rock-salt TbN: theory against experiment

Density
- measured: 9.55 g/cm³ (cubic, 298 K)
- measured: 9.57 g/cm³ (X-ray density)
- measured: 9.567 g/cm³ (NaCl type)
- calculated, DFT (PBE): 9.712 g/cm³
- calculated, r2SCAN meta-GGA: 9.59 g/cm³

Net moment
- measured: 4.25 μB (saturation moment per atom, low-temperature saturation moment)
- calculated, revTPSS: 3.037 μB/atom
- calculated, DFT (PBEsol): 3.036 μB/atom
- calculated, WC: 3.035 μB/atom
- calculated, r2SCAN meta-GGA: 3.027 μB/atom
- calculated, DFT (PBE): 3.027 μB/atom

Lattice constant a
- measured: 4.936 Å (NaCl type)
- calculated, DFT (PBEsol): 4.89 Å
- calculated, HSEsol: 4.886 Å
- calculated, DFT-LDA: 4.85 Å
- calculated, revPBE: 4.973 Å
- calculated, r2SCAN0: 4.915 Å
- calculated, PBE0: 4.923 Å
- calculated, revTPSS: 4.92 Å
- calculated, HSE06+D3: 4.871 Å
- calculated, HSE06 hybrid DFT: 4.921 Å
- calculated, B3LYP: 4.969 Å
- calculated, optB86b-vdW: 4.916 Å
- calculated, r2SCAN meta-GGA: 4.926 Å
- calculated, DFT (PBE): 4.908 Å
- calculated, revPBE+D3: 4.904 Å